First-principles data

At the HSE06 level, cubic Au4Si [#229] shows a calculated band gap of 0.00 eV.

At the r²SCAN level, hexagonal Sc2HfNi9 [#194] shows a calculated band gap of 0.00 eV.

According to r²SCAN, Ac2InSbO7 [Imma] has a calculated band gap of 2.56 eV.

At the HSE06 level, monoclinic HfTeS4 [#10] shows a calculated band gap of 1.57 eV.

According to r²SCAN, Ta4Mn3Co [Pmmm] has a calculated band gap of 0.00 eV.

According to HSE06, monoclinic Li2CePuSe4 [#10] has a calculated band gap of 2.11 eV.

According to r²SCAN, orthorhombic TlY2F7 [#65] has a calculated band gap of 5.82 eV.

According to HSE06, triclinic C10H20N4O4S [#2] has a calculated band gap of 4.54 eV.

According to HSE06, triclinic C9H12N4S [#2] has a calculated band gap of 3.19 eV.

According to r2SCAN+rVV10, triclinic C16H2Br2F10N4 [#2] has a calculated band gap of 2.10 eV.

At the r²SCAN level, orthorhombic CsRbPdF4 [#47] shows a calculated band gap of 2.20 eV.

Experiment gives Gd2Ti2O7 (cubic pyrochlore, Fd-3m) a band gap of 3.5 eV. At the HSE06 level, orthorhombic Gd2Ti2O7 [#36] shows a calculated band gap of 4.79 eV.

According to r²SCAN, orthorhombic NbW3 [#71] has a calculated band gap of 0.00 eV.

At the HSE06 level, triclinic Sr3Ca2(PO4)3F [#1] shows a calculated band gap of 7.26 eV.

As measured, Tl2O3 (Ia-3) has a band gap of 1.4 eV (degenerate n-type). At the HSE06 level, avicennite (Tl2O3) shows a calculated band gap of 0.22 eV.

According to HSE06, tetragonal Ce4ThO10 [#87] has a calculated band gap of 3.52 eV.

At the HSE06 level, C26H24Cl6N2O2Pt [P-1] shows a calculated band gap of 2.83 eV.

According to r²SCAN, Cr6C3N [C2/m] has a calculated band gap of 0.00 eV.

At the HSE06 level, rhombohedral KInAl2Cl8 [#148] shows a calculated band gap of 5.17 eV.

According to HSE06, SeO2 [P42/mbc] has a calculated band gap of 5.07 eV.

At the HSE06 level, RbPt2Te3 [R-3m] shows a calculated band gap of 0.99 eV.

At the HSE06 level, tetragonal Rb4InSbBr12 [#123] shows a calculated band gap of 0.99 eV.

When NiS (P63/mmc) is measured, the band gap is 0.15 eV (hexagonal NiAs-type, low-temperature phase, single crystal, optical reflectivity). At the HSE06 level, α-NiS [#194] shows a calculated band gap of 2.16 eV.

According to HSE06, LaSc(BO3)2 [R-3] has a calculated band gap of 6.66 eV.